crystal, symmetry, system, method, remark, result, experiment
orthorhombic mercury dichloride (HgCl2), Pnma, structure relaxed with r2SCAN+rVV10, QSGW with the vertex, -, calculated band gap 5.63 eV, band gap = 4.4 eV
monoclinic zinc diarsenide (ZnAs2), P2_1/c, at the r2SCAN geometry, CAM-B3LYP, -, calculated band gap 3.29 eV, band gap = 0.9 eV (298 K)
cotunnite (PbCl2), Pnma, -, PBE0, -, lattice constant a 7.750 Å; lattice constant b 4.556 Å; lattice constant c 9.363 Å, "a = 7.608, b = 4.525, c = 9.03 Å (on the paper's own axes)"
monoclinic lithium azide (LiN3), C2/m, -, PBE0, -, lattice constant a 5.605 Å; lattice constant b 3.342 Å; lattice constant c 4.901 Å; cell angle β 106.67 degrees, "a = 5.627, b = 3.319, c = 4.979 Å (on the paper's own axes)"
orthorhombic Ba3Tb2P4S16, Pbcn, at the r2SCAN geometry, DD-RSH-CAM, 4f levels left out, calculated band gap 4.12 eV, -
orthorhombic ErBiW2O9 (erbium bismuth tungsten oxide), Pnma, -, HSEsol, -, lattice constant a 31.681 Å; lattice constant b 5.583 Å; lattice constant c 3.888 Å, "a = 32.112, b = 5.64, c = 3.958 Å (293 K, diffraction, on the paper's own axes)"
monoclinic dicopper tin trisulfide, -, -, rVV10, -, lattice constant a 6.744 Å; lattice constant b 11.680 Å; lattice constant c 6.775 Å; cell angle β 109.69 degrees, "a = 6.66, b = 11.54, c = 6.66 Å (powder, XRD, on the paper's own axes)"
SrAl2O4, P21, on the r2SCAN structure, r2SCAN0, -, calculated least direct gap 7.13 eV, band gap = 6.5 eV
CdSb-type zinc monoantimonide, -, -, HSEsol, -, lattice constant a 6.133 Å; lattice constant b 7.686 Å; lattice constant c 8.073 Å, "a = 6.205, b = 7.746, c = 8.103 Å (orthorhombic ZnSb, 300 K, powder XRD, on the paper's own axes)"
chalcopyrite zinc tin arsenide, I-42d, -, RPBE, -, bulk modulus 48 GPa, -
skutterudite LaRu4P12, -, -, BLYP, -, volume 16.6 Å³ per atom, -
Rh2VSn, I4/mmm, -, vdW-DF3-opt2, -, volume 15.1 Å³ per atom, volume = 15.04 Å³/atom (diffraction)
CrF2, P21/c, -, PBE0, -, calculated least direct gap 4.79 eV, -
monoclinic caesium carbonate (Cs2CO3), P2_1/c, -, HSEsol, -, lattice constant a 6.033 Å; lattice constant b 9.967 Å; lattice constant c 8.246 Å; cell angle β 97.03 degrees, -
monoclinic zirconium(IV) chloride (ZrCl4), P2/c, -, vdW-DF2, -, volume 29.3 Å³ per atom, volume = 27.82 Å³/atom (diffraction)
tetragonal CsAg5Te3 (cesium silver telluride), P4_2/mnm, -, r2SCAN+D4, -, energy of formation -0.35 eV per atom, -
Cu4O3, I41/amd, -, LAK, -, energy of formation -0.81 eV per atom, -
orthorhombic silver iodate (AgIO3), Pca2_1, -, vdW-DF3-opt2, -, calculated band gap 2.18 eV, band gap = 3.4 eV (approximate value)
zinc-blende beryllium selenide, F-43m, -, BLYP, -, lattice constant a 5.242 Å, a = 5.11 Å (zincblende)
InSb2Se4Br, C2/m, on the r2SCAN+rVV10 structure, G₀W₀@r2SCAN, -, calculated least direct gap 1.80 eV, band gap = 1.35 eV (UV-vis diffuse reflectance)
orthorhombic caesium sulphate (Cs2SO4), Pnma, -, PBE, -, lattice constant a 8.495 Å; lattice constant b 6.344 Å; lattice constant c 11.171 Å, "a = 6.26 Å (oP28, on the paper's own axes)"
antifluorite Li2S, Fm-3m, -, B3LYP, -, calculated least direct gap 5.82 eV, -
cubic Laves phase ScAl2, -, -, RPBE, -, energy of formation -0.47 eV per atom, formation enthalpy = -141.6 kJ/mol (reaction calorimetry)
spinel mercury chromium selenide, -, -, r2SCAN+D3, D3 may have made this false, volume 22.2 Å³ per atom, -
rhombohedral boron subphosphide (B6P), R-3m, -, PBE, -, volume 8.8 Å³ per atom, -
triclinic copper(II) tungstate, P-1, -, BLYP, in its own antiferromagnetic order, net moment 0.00 μB per atom, -
α-niobium subcarbide, Pnma, -, "PET-OMATPES (a learned potential that was trained on r2SCAN), at its own relaxed structure and not DFT's", -, energy of formation -0.53 eV per atom, "Nb2C (Mo2C type, hexagonal, P63/mmc): formation enthalpy = -190 kJ/mol, or -0.6564 eV/atom (298 K)"
tetragonal gadolinium cuprate (Gd2CuO4), I4/mmm, -, HSE06, -, volume 12.8 Å³ per atom, volume = 12.85 Å³/atom (diffraction)
AlB2-type chromium diboride, P6/mmm, -, MS2, -, isotropic shear modulus 218 GPa; isotropic Young's modulus 506 GPa; isotropic Poisson's ratio 0.163; elastic constant C11 661 GPa; elastic constant C12 98.2 GPa; elastic constant C13 86.4 GPa, "shear modulus = 175 GPa (single crystal, 300 K, rectangular parallelepiped resonance), Young's modulus = 540 GPa, Poisson's ratio = 0.206 (single crystal, 300 K, rectangular parallelepiped resonance), C11 = 583.7 GPa (single crystal, 300 K, rectangular parallelepiped resonance), C12 = 117.3 GPa (single crystal, 300 K, rectangular parallelepiped resonance), C13 = 119.7 GPa (single crystal, 300 K, rectangular parallelepiped resonance)"
bixbyite yttrium(III) oxide, -, -, r2SCAN+D3, -, isotropic shear modulus 66.3 GPa; isotropic Young's modulus 174 GPa; isotropic Poisson's ratio 0.309; elastic constant C11 225 GPa; elastic constant C12 115 GPa; elastic constant C13 115 GPa, "shear modulus = 67 GPa, Young's modulus = 175 GPa (bixbyite), Poisson's ratio = 0.3, C11 = 224 GPa (cubic), C12 = 112.4 GPa (single crystal, 295 K, Brillouin spectroscopy)"
orthorhombic thallium(I) selenate (Tl2SeO4), Pnma, -, PBE, it relaxed far from the starting structure, volume 21.5 Å³ per atom, volume = 18.91 Å³/atom (diffraction)
B2 HfCo, Pm-3m, -, optB86b-vdW, -, net moment 0.00 μB per atom, -